Simulation summary

rev-vdW-DF2 gives TaFe4Pd [F-43m, cubic] a calculated band gap of 0.0 eV.
HSE gives Ti2CoAl8 [P4/mmm, tetragonal] a calculated band gap of 0.0 eV.
rev-vdW-DF2 predicts that ZrS [P4/nmm, tetragonal] (-0.8% isotropic strain within the (110) plane) has a calculated band gap of 0.0 eV. In experiments on unstrained ZrS (NaCl type, Fm-3m), the band gap is 0 eV (a metal, no gap).
LAK gives NaAlSTe [I212121, orthorhombic] a calculated band gap of 3.4 eV.
HSE predicts that ScHfIrAg [F-43m, cubic] (lattice parameters set to ScHfIrRh values) has a calculated band gap of 0.0 eV.
HSE gives CdHg4Zn3Te8 [P3m1, trigonal] a calculated band gap of 0.6 eV.
HSE06+D3 predicts that Sb2S3 [P-3m1, trigonal] has a calculated band gap of 1.0 eV. In experiments on Sb2S3 (orthorhombic), the band gap is 1.7 eV (0 K, approximate).
r2SCAN+D3(BJ) gives Ba2In2O5 [I-42m, tetragonal] a calculated band gap of 2.1 eV. When Ba2In2O5 (Ima2) is measured, the optical gap is 2.94 eV (at an unstated temperature, by diffuse reflectance spectroscopy, on a polycrystal).
HISS predicts that AgAuZnCl4 [I-4] has a calculated band gap of 3.4 eV.
HSE predicts that Nb2Ta [C2/m, monoclinic] has a calculated band gap of 0.0 eV.
GGA-PBEsol gives MgAl2O4 [Cmcm] (+0.75% uniaxial strain along [100]) a calculated band gap of 5.1 eV.
HSE predicts that Cs3HF2 [P-3m1] has a calculated band gap of 4.2 eV.
HSE gives NbPtCu4 [F-43m, cubic] (-1.6% isotropic strain within the (110) plane) a calculated band gap of 0.0 eV.
optB88-vdW gives NbIr2Cu [I4/mmm, tetragonal] a calculated band gap of 0.0 eV.
AM05+U predicts that MgZnO2 [C2/m, monoclinic] (-1% axial strain in the [010] direction) has a calculated band gap of 2.9 eV. In the lab, MgZnO2 (alloy, P63mc) shows a band gap of 4.5 eV (film).
r2SCAN+D3(BJ) gives NaRa2O6Cl [Fm-3m, cubic] a calculated band gap of 1.3 eV.